DFT results

Compound; Space group; Case; Theory; Formation energy [eV per atom]; expt.
TiLiSi₂O₆ clinopyroxene; C2/c; -; r2SCAN; -2.97; -
MgCuCsS₂; Cmme; -; HSE06; -1.18; -
In₂CdSeS₃; Imm2; -; r2SCAN; -0.78; -
Al₄RhLu₂Si₂; I4/mmm; -; r2SCAN; -0.73; -
Ga₄Zn₄Sr₃; Immm; -; r2SCAN; -0.42; -
Ga7AsSe20; Cm; -; rev-vdW-DF2; -0.32; -
AlNi₄Ge₃; Cm; -; r2SCAN; -0.32; -
zinc-blende ZnS; F-43m; -; r2SCAN; -0.98; formation enthalpy = -206.1 kJ/mol
BaCrReO6; P312; -; r²SCAN+U; -2.40; -
Ga₉Mn₃Si; P6₃/mmc; spin-restricted; r2SCAN; 0.05; -
AlS₂H; Cmc2₁; -; vdW-DF3-opt2; -0.78; -
ordered Mg₀.₂₅Cd₀.₂₅Zn₀.₅S; Pc; -; r2SCAN; -1.10; -